{"formula": "trigonal BiPb₅Te₆", "sg": "P3̄m1, trigonal", "xc": "vdW-DF-cx", "volume [Å³/atom]": 33.6}
{"formula": "Li3Ag4AuSi4P8", "sg": "P2", "xc": "DFT-r2SCAN", "volume [Å³/atom]": 18.1}
{"formula": "trigonal Cd₃Te₂S", "sg": "P3m1, trigonal", "xc": "r²SCAN+rVV10", "volume [Å³/atom]": 31.2}
{"formula": "HfP2O7", "sg": "P21", "xc": "DFT-r2SCAN", "volume [Å³/atom]": 14.7}
{"formula": "trigonal Bi₄Pb₇Te₁₁Se₂", "sg": "P3̄m1, trigonal", "xc": "r²SCAN+rVV10", "volume [Å³/atom]": 33.6}
{"formula": "rhombohedral ScBiO₃", "sg": "R3c, rhombohedral", "xc": "HSEsol", "volume [Å³/atom]": 13.4, "measured": "ScBiO3 (C2): volume 13.73 Å³/atom (diffraction)"}
{"formula": "Y4PtAu3Sn4", "sg": "P-43m", "xc": "DFT-PBEsol", "volume [Å³/atom]": 24.2}
{"formula": "monoclinic Ga₃Fe₂N₅", "sg": "C2, monoclinic", "xc": "DFT-r2SCAN", "volume [Å³/atom]": 11.4}
{"formula": "rhombohedral HfSrO₃", "sg": "R3̄c, rhombohedral", "xc": "DFT-r2SCAN", "volume [Å³/atom]": 13.7}
{"formula": "kyanite (Al2SiO5)", "sg": "P-1", "xc": "DFT-r2SCAN", "volume [Å³/atom]": 9.2, "measured": "volume 9.19 Å³/atom (diffraction)"}
{"formula": "orthorhombic RuCoSiP", "sg": "Pmn2₁, orthorhombic", "xc": "DFT-r2SCAN", "volume [Å³/atom]": 12.4}
{"formula": "orthorhombic Sc₂PbO₄", "sg": "Pnma, orthorhombic", "xc": "r²SCANh", "volume [Å³/atom]": 12.7}
{"formula": "monoclinic RhSr₃", "sg": "C2/m, monoclinic", "xc": "r²SCAN+rVV10", "volume [Å³/atom]": 41.5}
{"formula": "cubic Tc", "sg": "Pm3̄n, cubic", "xc": "DFT-r2SCAN", "volume [Å³/atom]": 14.4, "measured": "Tc (P63/mmc): volume 14.30 Å³/atom (diffraction)"}
{"formula": "tetragonal La₃SrKTe₁₀", "sg": "I4mm, tetragonal", "xc": "rev-vdW-DF2", "volume [Å³/atom]": 33.1}
{"formula": "rhombohedral Zr₁₀Al₃N₁₆", "sg": "R3̄m, rhombohedral", "xc": "DFT-r2SCAN", "volume [Å³/atom]": 12.4}
{"formula": "orthorhombic Ag₂Pd₂Lu", "sg": "Cmmm, orthorhombic", "xc": "DFT-PBEsol", "volume [Å³/atom]": 16.8}
{"formula": "hexagonal ZnCu", "sg": "P6̄m2, hexagonal", "xc": "r²SCAN+rVV10", "volume [Å³/atom]": 12.3, "measured": "ZnCu (Pm-3m): volume 12.77 Å³/atom (diffraction)"}
{"formula": "Ti2TaC3", "sg": "P-3m1", "xc": "DFT-r2SCAN", "volume [Å³/atom]": 10.5}
{"formula": "trigonal RuRe₃Mo₄Zr₄", "sg": "P3m1, trigonal", "xc": "DFT-r2SCAN", "volume [Å³/atom]": 17.7}
{"formula": "cubic NF₃", "sg": "I4̄3m, cubic", "xc": "r²SCAN+rVV10", "volume [Å³/atom]": 13.8}
{"formula": "hexagonal Ir₂Sr₃O₈", "sg": "P6̄, hexagonal", "xc": "DFT-r2SCAN", "volume [Å³/atom]": 14.2}
{"formula": "tetragonal AlBeKAs₂", "sg": "I4̄m2, tetragonal", "xc": "r²SCAN+rVV10", "volume [Å³/atom]": 21.6}
{"formula": "tetragonal AlReSi", "sg": "I4mm, tetragonal", "xc": "DFT-HSE06", "volume [Å³/atom]": 13.4}
{"formula": "cubic W₄O₇", "sg": "Fd3̄m, cubic", "xc": "r²SCAN+U", "volume [Å³/atom]": 11.0}
{"formula": "Mg2SnSe4", "sg": "Pnma", "xc": "r²SCAN+rVV10", "volume [Å³/atom]": 25.0}
{"formula": "cubic Sn₂Zn₃Rb₂Sb₆", "sg": "I4̄3m, cubic", "xc": "DFT-r2SCAN", "volume [Å³/atom]": 30.3}
{"formula": "orthorhombic Nb₅Ti₂B", "sg": "Cmcm, orthorhombic", "xc": "DFT-r2SCAN", "volume [Å³/atom]": 16.1}
{"formula": "tetragonal Pd₃Cu₆Te₅", "sg": "I4/mmm, tetragonal", "xc": "vdW-DF-cx", "volume [Å³/atom]": 18.4}
{"formula": "gallogermanate bromide sodalite (Ga₃Na₄Ge₃O₁₂Br)", "xc": "DFT-r2SCAN", "volume [Å³/atom]": 16.8}
{"formula": "monoclinic PdFeNaO₄", "sg": "P2/m, monoclinic", "xc": "r²SCAN+U", "volume [Å³/atom]": 12.3}
{"formula": "orthorhombic Au₂PdSi₂Se₆", "sg": "Pbam, orthorhombic", "xc": "r²SCAN+rVV10", "volume [Å³/atom]": 25.1}